According to r2SCAN+U, CsTlTi4V6O24 (P21) has an atomic volume of 15.3 Å^3/atom.
At the r2SCAN meta-GGA level, Al2 Os1 (No. 180) shows an atomic volume of 13.8 Å^3/atom.
As measured, SrMoO4 (I41/a) has a volume of 14.71 Å³/atom (diffraction). According to r2SCAN+U, SrMoO4 (strontium molybdate) (No. 14) has an atomic volume of 13.4 Å^3/atom.
According to r2SCAN+rVV10, Cs3AsTe3 (P213) has an atomic volume of 48.7 Å^3/atom.